Simulation summary

Si₂CSn in Fmm2, (100) facet, film 16.5 angstroms in thickness
functional: r²SCAN
ionization energy: 4.86 eV

MnPt2Al4 in R-3m, (10-11) surface, 10.8 Å film
functional: r²SCAN
calculated band gap: 0.00 eV

L12 MnPd₃, (111) facet, film 8.9 angstroms in thickness
functional: HISS
work function: 4.71 eV

La2IrRhP2O2 in P-4m2, neutral O vacancy (site 2 of 2), 32-atom cell
functional: BEEF-vdW
density of states within about 0.4 eV of the Fermi level: 0.516 states/eV per atom

La₂VPt₃Si₄ in P-4m2, Zn_Si (site 2 of 3), 1 out of 16
functional: PBEsol+DMFT
largest lasting moment of a d shell in the paramagnet: 1.582 μB
largest instantaneous moment of a d shell: 2.420 μB

Zr4ZnN3 in P63/mmc, Ni substituting for Zn, 1 in 6
functional: r2SCAN+rVV10
density of states within about 0.4 eV of the Fermi level: 0.409 states/eV per atom

Ti2Pt2S6TeSe in P1
functional: HSE06+D3(BJ)
remark: doubtful: it includes the strain energy of another functional's geometry
energy of mixing from TiPtS3Se and TiPtS3Te in the Cm structure: 0.255 meV/atom

RuPtNiAl₃ in P4mm, (110) facet, film 8.6 angstroms in thickness
functional: HISS
density of states within about 0.2 eV of the Fermi level: 0.181 states/eV per atom

BaPt₂As₂ in I4/mmm, neutral As_Pt (4-fold site), 30-atom host supercell
functional: r²SCAN
density of states within about 0.4 eV of the Fermi level: 0.342 states/eV per atom

BaPb2C2O6F2 in R-3m, sheet, 3 layers
functional: HSE12s
ionization energy: 6.10 eV

LaZrTaN₃ in P2₁/m, P_N (4-fold site), 1 out of 12
functional: optPBE-vdW
density of states within about 0.4 eV of the Fermi level: 0.340 states/eV per atom

Ti3CrMn4 in P4/mmm
functional: r²SCAN
remark: doubtful: the average over energy may be far from the value at the Fermi level itself, and can even change the other way
density of states within about 0.4 eV of the Fermi level: 0.863 states/eV per atom

RbAlS2 in C2/c
functional: HSE06
volume: 29.2 Å³/atom

MgCd₂Zn₄S₇ in Cm
functional: r²SCAN
lattice constant a: 28.17 Å
lattice constant b: 3.916 Å
lattice constant c: 5.571 Å

CaAu₂GaAl in P4/nmm, neutral V_Al, 30-atom host supercell
functional: GGA-PBEsol
density of states within about 0.4 eV of the Fermi level: 0.438 states/eV per atom

BaSr3Cu4O8 in Cm
functional: r²SCAN
remark: doubtful: it includes the strain energy of another functional's geometry
formation energy: -1.92 eV/atom

LiSr₂Fe₂N₃ in C2/c, neutral V_N (6-fold site), 32-atom host supercell
functional: HSE12s
net spin moment of the cell: 0.996 μB
largest spin moment on one atom: 3.047 μB

La₂OSe₂ in Cmc2₁, (100) facet, film 4.2 angstroms in thickness
functional: HSE06
calculated smallest direct gap: 3.703 eV

WTi₂SiC₄ in Pm, Ge_C (next to 1 Si, 2 Ti and 1 W), 1 out of 16
functional: r²SCAN
density of states within about 0.4 eV of the Fermi level: 0.333 states/eV per atom

Ge₃STe₂ in P1
functional: HSE06
calculated widest gap near the Fermi level: 0.698 eV
calculated gap between filled and empty levels: 0.698 eV

AuCu3 in P63/mmc, Co substituting for Cu, 1 in 18
functional: r2SCAN+rVV10
remark: doubtful
density of states within about 0.4 eV of the Fermi level: 0.337 states/eV per atom
net spin moment of the cell: 1.814 μB

Cd₂HgTe₃ in Cmc2₁
functional: CAM-B3LYP
remark: doubtful: it includes the strain energy of another functional's geometry
energy of mixing from HgTe and CdTe in the P63mc structure: 1.380 meV/atom

TiSn₃S₂Se₆ in P3m1
functional: PBEsol+DMFT
largest lasting moment of a d shell in the paramagnet: 0.000 μB
largest instantaneous moment of a d shell: 1.442 μB

Ir₂₁AlCd₂ in Immm
functional: PET-MAD-S 1.6 (machine-learned potential)
volume: 14.5 Å³/atom

Ge3SiC in Cm, Al substituting for Si (next to 1 C), 25% Al
functional: GGA-PBEsol
density of states within about 0.4 eV of the Fermi level: 0.102 states/eV per atom

PbHfO₃ in P2₁/m, (010) facet, film 8.6 angstroms in thickness
functional: HSE06
calculated smallest direct gap: 4.005 eV
experiment: bulk PbHfO3 (perovskite, Pbam): band gap = 3.4 eV (optical measurement)

Mn₂TiCrTe₆ in R3
functional: LDA
density of states within about 0.4 eV of the Fermi level: 0.779 states/eV per atom
spin polarisation near the Fermi level: -1.17 %
largest spin moment on one atom: 2.934 μB

Zr₃Ag in Pm-3n, Pd_Ag, 25% Pd substitution
functional: LDA
density of states within about 0.4 eV of the Fermi level: 1.117 states/eV per atom

Ca₂WO₅ in C2, (001) facet, film 21.5 angstroms in thickness
functional: HSEsol
ionization energy: 6.33 eV

MgCd5ZnTe7 in R3m, S substituting for Te (site 5 of 7), 1 in 21
functional: HSE06
remark: doubtful: it includes the strain energy of another functional's geometry
substitution energy: -0.33 eV

Y6NiGe2 in P-62m
functional: MACE-MPA-0 (machine-learned potential)
bulk modulus: 59 GPa

Sr2Ag3Zn in Fmmm, Ga substituting for Zn, 1 in 6
functional: SOGGA
density of states within about 0.4 eV of the Fermi level: 0.532 states/eV per atom